First-principles data

YRh2 (Fd-3m)
functional: BEEF-vdW
formation energy: -0.7 eV per atom
measured: formation enthalpy -196 kJ/mol (by direct-synthesis calorimetry)

CsCl-type HfRh
functional: vdW-DF3-opt2
formation energy: -0.8 eV per atom
measured: formation enthalpy -191.6 kJ/mol, or -0.9929 eV/atom (experimental value quoted from Topor and Kleppa)

Mn5Si3-type Zr5Si3 (P63/mcm)
functional: BEEF-vdW
formation energy: -0.8 eV per atom
measured: formation enthalpy -576.1 kJ/mol (hexagonal)

Sr$_{3}$Ga$_{3}$TaSi$_{2}$O$_{14}$ (P321)
functional: r2SCAN+D4
formation energy: -3.0 eV per atom

CsOH (Cmc2$_{1}$)
functional: PET-OMATPES (a learned potential that was trained on r2SCAN), at its own relaxed structure and not DFT's
formation energy: -1.4 eV per atom
measured: CsOH (Cmcm): formation enthalpy -416.2 kJ/mol, or -1.438 eV/atom (298.15 K)

KFeO$_{2}$ (Pbca)
functional: LAK
formation energy: -1.9 eV per atom
measured: formation enthalpy -691 kJ/mol (298 K, thermochemical tables)

K2B4O7 (P-1)
functional: BLYP
formation energy: -2.5 eV per atom
measured: K2B4O7 (phase not stated): formation enthalpy -796.9 kcal/mol, or -2.658 eV/atom (polycrystal, 298 K, solution calorimetry)

Co$_{2}$Al$_{5}$ (P6$_{3}$/mmc)
functional: LDA
formation energy: -0.5 eV per atom
measured: formation enthalpy -70 kcal/mol (298 K)

NbRh3 (Pm-3m)
functional: PET-MAD (a learned potential that was trained on r2SCAN), at its own relaxed structure and not DFT's
formation energy: -0.6 eV per atom

CaCu5-type LaNi5 (P6/mmm)
functional: B3LYP
formation energy: -0.4 eV per atom
measured: formation enthalpy -158.9 kJ/mol (CaCu5 type)

CeCo3B2 (P6/mmm)
functional: optB88-vdW
formation energy: -0.5 eV per atom

tetragonal GeO$_{2}$
functional: revPBE
formation energy: -1.4 eV per atom
measured: formation enthalpy -580.2 kJ/mol (crII, 298.15 K)

Heusler Co2MnSi (Fm-3m)
functional: OFR2
formation energy: -0.5 eV per atom
measured: formation enthalpy -169 kJ/mol, or -0.439 eV per atom (at 298 K, by direct synthesis calorimetry)

CsGdHgSe$_{3}$ (Cmcm)
functional: PBE+D3
formation energy: -1.3 eV per atom

wurtzite-stannite Cu$_{2}$MgSiS$_{4}$
functional: HSEsol
formation energy: -0.9 eV per atom

half-Heusler GdPdBi
functional: LAK
formation energy: -0.8 eV per atom